First-principles data

GaAl4P5 (space group I-4) | PBEsol | calculated maximum gap around the Fermi energy: 1.507 eV | calculated energy gap between occupied and unoccupied states: 1.507 eV
Mg3ZnO4 (space group P4/mmm), N substituting for O (site 3 of 3), under +1.6% of biaxial strain in the (001) plane, 1 in 16 | PBE (remark: doubtful: the moment doesn't fit the electron count, so bands are partly filled on this k-mesh) | calculated maximum gap around the Fermi energy: 1.617 eV | calculated energy gap between occupied and unoccupied states: 0.000 eV
low quartz (silicon dioxide), neutral Cuᵢ defect, 27-atom cell | RPBE | calculated maximum gap around the Fermi energy: 1.609 eV | calculated energy gap between occupied and unoccupied states: 0.316 eV; vs measured: undoped SiO2 (hexagonal, P3121): band gap = 8.9 eV (direct)
ScGaAl₂O₆ (space group R3) | PBEsol | calculated maximum gap around the Fermi energy: 4.597 eV | calculated energy gap between occupied and unoccupied states: 4.597 eV
Na₃BiO₄ (space group Cmmm), N(O) defect (6-fold site), under -0.8% of biaxial strain in the (001) plane (on the ordered crystal's own axes), 12.5% N | PBEsol | calculated maximum gap around the Fermi energy: 1.434 eV | calculated energy gap between occupied and unoccupied states: 0.365 eV; vs measured: undoped Na3BiO4 (monoclinic, P2/c): band gap = 2.61 eV (powder)
HfTiO4 (space group P21212), Ga substituting for Ti, 1 in 4 | PBEsol | calculated maximum gap around the Fermi energy: 2.807 eV | calculated energy gap between occupied and unoccupied states: 0.000 eV; vs measured: HfTiO4 (orthorhombic, Pbcn): optical gap = 3.42 eV (film, annealed, indirect allowed transition, XPS Hf:Ti 0.38:0.62, optical absorption)
cristobalite-type BPO4 (space group I-4) | optB88-vdW | calculated maximum gap around the Fermi energy: 7.453 eV | calculated energy gap between occupied and unoccupied states: 7.453 eV
InGaAl₂N₄ (space group P-42m) | HSE06@PBE | calculated maximum gap around the Fermi energy: 3.107 eV | calculated energy gap between occupied and unoccupied states: 3.107 eV
Mg₂Zn₄S₃Te₃ (space group P3m1) | PBE0 | calculated maximum gap around the Fermi energy: 2.320 eV | calculated energy gap between occupied and unoccupied states: 2.320 eV
WMoS4 (space group R3m), P substituting for S (site 3 of 4), under +1% of biaxial strain in the (0001) plane, 1 in 16 | rSCAN | calculated maximum gap around the Fermi energy: 0.251 eV | calculated energy gap between occupied and unoccupied states: 0.000 eV; vs measured: Mo0.5W0.5S2 (R3m): optical gap = 1.87 eV (nanostructure, 1 layer, 295 K, reflectance contrast)
TiSiC2 (space group R3m), Al substituting for Si, 1 in 7 | LDA | calculated maximum gap around the Fermi energy: 1.269 eV | calculated energy gap between occupied and unoccupied states: 0.000 eV
ScInN2 (space group R-3m), under -2% of biaxial strain in the (0001) plane ({111} on the underlying cubic axes) | HSE06 | calculated maximum gap around the Fermi energy: 2.933 eV | calculated energy gap between occupied and unoccupied states: 2.933 eV
MgHgZn3S5 (space group Cm) | HSE06@PBE | calculated maximum gap around the Fermi energy: 1.997 eV | calculated energy gap between occupied and unoccupied states: 1.997 eV
Li₆VBr₈ (space group I4/mmm), S(Br) defect (6-fold site), 1 in 16 | SCAN | calculated maximum gap around the Fermi energy: 2.209 eV | calculated energy gap between occupied and unoccupied states: 0.000 eV
MgBeZn₂S₄ (space group R3m) | PBEsol | calculated maximum gap around the Fermi energy: 2.637 eV | calculated energy gap between occupied and unoccupied states: 2.637 eV
tetragonal strontium hafnate (space group I4/mcm), Bi(Sr) defect, 1 in 8 | RPBE | calculated maximum gap around the Fermi energy: 2.872 eV | calculated energy gap between occupied and unoccupied states: 0.000 eV; vs measured: undoped SrHfO3 (cubic perovskite, Pm-3m): band gap = 6.1 eV
In₃GaAlSb₅ (space group Cm) | mBJ | calculated maximum gap around the Fermi energy: 0.373 eV | calculated energy gap between occupied and unoccupied states: 0.373 eV
tungsten diselenide (WSe₂), neutral Se(W) defect in a sheet, 36-atom cell | HSE03 | calculated maximum gap around the Fermi energy: 0.592 eV | calculated energy gap between occupied and unoccupied states: 0.471 eV
AlInN₂ (space group R-3m), neutral Al(In) defect, 28-atom cell | HSE06@PBE | calculated maximum gap around the Fermi energy: 3.210 eV | calculated energy gap between occupied and unoccupied states: 3.210 eV; vs measured: Al0.5In0.5N (alloy, wurtzite, P63mc): optical gap = 2.56 eV (film, sputtered on sapphire, degenerate n-type 10^20-10^21 cm-3, Burstein-Moss shifted)
SnGe2SiO8 (space group Cmm2), neutral Ge vacancy (site 1 of 2), 24-atom cell | HSEsol | calculated maximum gap around the Fermi energy: 1.959 eV | calculated energy gap between occupied and unoccupied states: 0.171 eV | net spin magnetization integrated over the cell: 4 μ_B | maximum site-projected spin moment: 0.724 μ_B
La2Cl3Br3 (space group Pm) | HSE06 | calculated maximum gap around the Fermi energy: 5.039 eV | calculated energy gap between occupied and unoccupied states: 5.039 eV
SnSiO4 (space group P-421m), Ge substituting for Sn, 1 in 4 | PBEsol | calculated maximum gap around the Fermi energy: 2.164 eV | calculated energy gap between occupied and unoccupied states: 2.164 eV
GaAlAsP (space group I2₁2₁2₁), Sn(As) defect, 1 in 8 | PBE | calculated maximum gap around the Fermi energy: 0.698 eV | calculated energy gap between occupied and unoccupied states: 0.000 eV
YSc₂AlN₄ (space group C2/m), Zr(Sc) defect, under +1% of biaxial strain in the (100) plane ({0001} on the underlying hexagonal axes), 25% Zr | PBE | calculated maximum gap around the Fermi energy: 0.360 eV | calculated energy gap between occupied and unoccupied states: 0.000 eV
magnesium tantalate (MgTa₂O₆) (space group Pmn2₁), P(O) defect (site 4 of 4), 1 in 24 | HSE06@PBE | calculated maximum gap around the Fermi energy: 1.984 eV | calculated energy gap between occupied and unoccupied states: 1.414 eV | net spin magnetization integrated over the cell: 1 μ_B | maximum site-projected spin moment: 0.231 μ_B; vs measured: MgTa2O6 (P42/mnm): optical gap = 4.28 eV (at an unstated temperature, from the absorption edge in transmission, on a single crystal)
HfZr₂GeO₈ (space group Pm) | PBEsol0 | calculated maximum gap around the Fermi energy: 6.239 eV | calculated energy gap between occupied and unoccupied states: 6.239 eV
In₂AlGaN₄ (space group Pm), neutral Inᵢ defect, 32-atom cell | LDA | calculated maximum gap around the Fermi energy: 0.672 eV | calculated energy gap between occupied and unoccupied states: 0.000 eV
kieserite-type MgH₂SeO₅ | vdW-DF-C09 | calculated maximum gap around the Fermi energy: 3.214 eV | calculated energy gap between occupied and unoccupied states: 3.214 eV
tin carbide (SnC) (space group P6₃mc), N(C) defect (site 2 of 3), 1 in 24 | HSE06 (remark: doubtful) | calculated maximum gap around the Fermi energy: 0.860 eV | net spin magnetization integrated over the cell: 0.000 μ_B | maximum site-projected spin moment: 0.000 μ_B
Ga₂AlPAs₂ (space group P3m1) | PBE0 | calculated maximum gap around the Fermi energy: 2.649 eV | calculated energy gap between occupied and unoccupied states: 2.649 eV
soda ash (Na₂CO₃) (space group C2/m), B(C) defect, 12.5% B | PBEsol | calculated maximum gap around the Fermi energy: 3.847 eV | calculated energy gap between occupied and unoccupied states: 0.041 eV
Mg₂SSe (space group R3m), neutral V(Mg) defect (next to 3 S and 1 Se), 32-atom cell | HSE03 | calculated maximum gap around the Fermi energy: 2.445 eV | calculated energy gap between occupied and unoccupied states: 0.680 eV | net spin magnetization integrated over the cell: 2 μ_B | maximum site-projected spin moment: 0.386 μ_B